When YScN2 (space group C2) is calculated with MACE-MPA-0+D3(BJ) (machine-learned potential), the incompressibility is 195 GPa.
We ran PBEsol on MgHg2F6 (space group P-31m) and found that its density is 7.115 g/cc, its average nearest-neighbour interatomic distance is 2.086 Å, its unit cell dimension a is 5.679 Å, its c is 4.508 Å and its mean distance d_avg of the 6 nearest atoms from the Hg site is 2.314 Å.
We ran r²SCAN on MnIn2AlO6 (space group R3) and found that its volume per atom is 10.8 A^3/atom.
When ReMo2Te6 (space group C2/m) is calculated with rVV10, the volume per atom is 26.8 A^3/atom.
We ran r²SCAN on wurtzite BeO (-1.2% uniaxial strain along [1-100]) and found that its volume per atom is 6.8 A^3/atom. Experimentally, unstrained BeO (P63mc) has a volume of 6.90 Å³/atom (diffraction).
We ran GW (G0W0@r2SCAN) on BaYLiSe3 (space group Cmcm) and found that its calculated smallest valence-to-conduction band gap at the same k-point is 2.971 eV.
We ran LAK on Al2Ga2N3As (space group P3m1) and found that its average DOS within approximately ±0.2 eV of the Fermi level is 0.085 states/eV per atom.
When NbHfPt2S8 (space group C2/m) is calculated with PET-OMAD-S (machine-learned potential) (remark: doubtful: it includes the strain energy of another functional's geometry), the ΔEf is -0.87 eV atom⁻¹.
When C7H9N (space group Fdd2) (at 1.5 GPa) is calculated with r2SCAN+rVV10, the volume per atom is 8.1 A^3/atom. As measured, C7H9N (Fdd2) at ambient pressure has a volume of 9.48 Å³/atom (120 K, diffraction).
When MnPt2 (space group Pnma) is calculated with TM, the calculated energy band gap is 0.00 eV.
We ran PBEsol on SrCd2F6 (space group C2/m) and found that its ΔEf is -2.71 eV atom⁻¹.
When Y6ScInN8 (space group P2/m) is calculated with r²SCAN, the volume per atom is 14.0 A^3/atom.